First-principles data

farringtonite magnesium orthophosphate was studied in r2SCAN, where its volume per atom equals 12 Å3/atom. Experimentally, Mg3(PO4)2 (P21/c) has a volume of 10.99 Å³/atom (diffraction).
barium manganese tantalate (Ba3MnTa2O9) (space group P-3m1) was studied in r²SCAN+U, where its volume per atom equals 14 Å3/atom.
Within r2SCAN, KLiZnO2 (space group C2/m) is found to have a volume per atom of 13 Å3/atom.
Within r²SCAN+rVV10, Au2BrI3Rb6 (space group C2/m) is found to have a volume per atom of 44 Å3/atom.
As2Ca2Cd (space group Cmc2_1) was studied in r²SCAN+rVV10, where its volume per atom equals 25 Å3/atom. As measured, it has a volume of 25.44 Å³/atom (296 K, diffraction).
H6Na4Ru (space group R-3c) was studied in r2SCAN, where its volume per atom equals 12 Å3/atom.
Within r2SCAN, CaOSe2V (space group C2/m) is found to have a volume per atom of 18 Å3/atom.
Within r²SCAN+U, Ba2FeScO5 (space group P21/m) is found to have a volume per atom of 15 Å3/atom.